DFT results

Calculations on HfS6Sr2Zr [I4/m, No. 87] with PBE yield a mean electron effective mass of 0.35 m_e. Calculations on sodium hexafluoroarsenate [Fm-3m, No. 225] with PBEsol yield a formation energy of -2.36 eV/atom. Calculations on tetragonal SiS2 [I-42d] with PBEsol yield a calculated band gap of 3.24 eV. Calculations on a (100)-oriented surface of CaMnSn [P4/nmm, No. 129] (t_film = 4.4 Å) with PBEsol (remark: not the ground state) yield a net magnetic moment of 1.30 μB/atom. Calculations on W2Se3S [Cm] with r2SCAN+D3(BJ) yield a volume of 20.0 Å³/atom. Calculations on Al2As2Ga3P3 [R3m, No. 160] with PET-OMat-S (machine-learned potential) yield an elastic constant C44 of 39.29 GPa, a Poisson's ratio (Hill average) of 0.242, a Vickers hardness (empirical estimate) of 6.685 GPa, a longitudinal speed of sound in a polycrystal of 5.830 km/s, a transverse speed of sound in a polycrystal of 3.401 km/s and an elastic Debye temperature of 401.1 K. With PW91, we obtain for the neutral point defect V_Se (site 2 of 2) in Ge2SSe3 [C2, No. 5] (calculated in a cell of 48 atoms) a calculated widest gap near the Fermi level of 1.202 eV and a calculated gap between filled and empty levels of 1.202 eV. With PBEsol, we obtain for a (010)-oriented surface of Ge2PdPt [Pmn2_1, No. 31] (t_film = 5.7 Å) a density of states within about 0.2 eV of the Fermi level of 0.522 states/eV per atom. In the lab, WSi2 (I4/mmm) shows a work function of 4.7 eV (approximate mid-value of reported values). With WC, we obtain for a (100)-oriented surface of C11b tungsten disilicide (t_film = 4.8 Å) a work function of 5.03 eV. Calculations on a (100)-oriented surface of NiPtSi2Ti2 [Pmn2_1, No. 31] (t_film = 3.7 Å) with r²SCAN yield a surface energy of 2.35 J/m2. With optB88-vdW, we obtain for B4MoNb [Immm, No. 71] a volume of 9.1 Å³/atom. With PET-MAD-S 1.6 (machine-learned potential), we obtain for a (10-10)-oriented surface of B3Ru2 [P6_3/mmc, No. 194] (t_film = 7.5 Å) a surface energy of 2.87 J/m2. With HSE06@PBE, we obtain for LiNaNb2O6 [R3, No. 146] a calculated band gap of 5.07 eV. With PBEsol, we obtain for B substituting for C (next to 3 Si and 1 Sn) in GeSi2C2Sn [P3m1] (1 in 8) (remark: doubtful) a substitution energy of -1.42 eV. Calculations on CoNiGeSi [P21/m] with MACE-MPA-0 (machine-learned potential) yield a lowest optical phonon at the zone centre (negative if imaginary) of 123.5 cm⁻¹. Calculations on a neutral Sn-on-Ge antisite (site 1 of 7) in SnGe7 [Pmm2] (32-atom cell, Sn-rich) with LDA (remark: doubtful: it includes the strain energy of another functional's geometry) yield a formation energy of -0.02 eV. With PBE, we obtain for the (11-20) surface of Au3AgIn [P3m1] (9.2 Å film) a surface energy of 0.64 J/m2. Calculations on a (001)-oriented surface of Au3Cd2 [C2/m, No. 12] (t_film = 14.2 Å) with PBE+D3 (remark: doubtful: the k-mesh, or the interpolation on it, may be too coarse) yield a density of states within about 0.2 eV of the Fermi level of 0.259 states/eV per atom. With PBEsol, we obtain for a (110) film of ScAg (about 10 Å thick, with Li for the outermost Sc) a mean distance to the nearest neighbour of 2.798 Å, a height between the outermost atoms of 6.809 Å and a distance from a replaced site to the nearest atom of the rest of the film of 2.817 Å. With r²SCAN, we obtain for the neutral point defect V_Fe in B2Co2FeNi [Cm, No. 8] (calculated in a cell of 36 atoms) a density of states within about 0.4 eV of the Fermi level of 0.679 states/eV per atom, a spin polarisation near the Fermi level of -61.14 %, a net spin moment of the cell of 29.98 μB and a largest spin moment on one atom of 2.550 μB. With RPBE, we obtain for Cu [Fm-3m] a density of states within about 0.2 eV of the Fermi level of 0.304 states/eV per atom and a mean Fermi velocity of 10.89 10⁵ m/s. Calculations on a neutral Li-on-Ge antisite in LiB4Ge [Pmmm] (24-atom cell) with LDA yield a density of states within about 0.4 eV of the Fermi level of 0.255 states/eV per atom. Calculations on a (100)-oriented slab of hafnium oxide (slab thickness of about 10 Å) with PBE yield an electron affinity of 2.87 eV. Calculations on a (11-20)-oriented surface of HgMg3S3Se [P3m1, No. 156] (t_film = 6.2 Å) with PET-OMAD-S (machine-learned potential) yield a surface energy of 0.48 J/m2. Calculations on the neutral point defect V_Ti (site 1 of 2) in HfO8Ti3 [Immm, No. 71] (calculated in a cell of 36 atoms) with rSCAN yield a net spin moment of the cell of 3.916 μB and a largest spin moment on one atom of 0.514 μB. With PBEsol, we obtain for the point defect Mn_Cr in eskolaite (chromia) (on 1 of 16 sublattice sites) (remark: doubtful: two programs disagree under PBEsol) a largest spin moment on one atom of 2.137 μB. In experiments on CsPbI3 (Pnma), the formation enthalpy is -538.9 kJ/mol (solution calorimetry in DMSO). Calculations on γ-cesium lead iodide [Pnma, No. 62] with PET-OMAD-S (machine-learned potential) yield a formation energy of -1.17 eV/atom. Calculations on the (100) surface of InAgTe2 [P-421m] (7.3 Å film) with r²SCAN (remark: doubtful: it includes the strain energy of another functional's geometry) yield a surface energy of 0.04 J/m2. With HSE06@PBE, we obtain for a (10-10)-oriented slab of zinc telluride (ca. 7 Å thick, outermost tellurium exchanged for selenium) an electron affinity of 3.49 eV. Calculations on a (010)-oriented surface of O5TaV [P2_1/m, No. 11] (t_film = 5.6 Å) with r²SCAN yield a mean distance to the nearest neighbour of 1.772 Å, a distance between the film's outermost nuclei of 5.530 Å and a shortest distance between two atoms of 1.585 Å. Measurements on MnAlGe (P4/nmm) find an ordered moment of 1.4 μB (powder, for Mn, neutron diffraction). With PBEsol, we obtain for Cu2Sb-type manganese aluminum germanide a density of states within about 0.4 eV of the Fermi level of 0.508 states/eV per atom, a spin polarisation near the Fermi level of -36.83 % and a largest spin moment on one atom of 1.783 μB. In experiments on bulk CoFe (phase not stated), the band gap is 0 eV (metallic, no gap). With r²SCAN, we obtain for a (110)-oriented surface of B2 CoFe (t_film = 11.9 Å) a calculated band gap of 0.00 eV.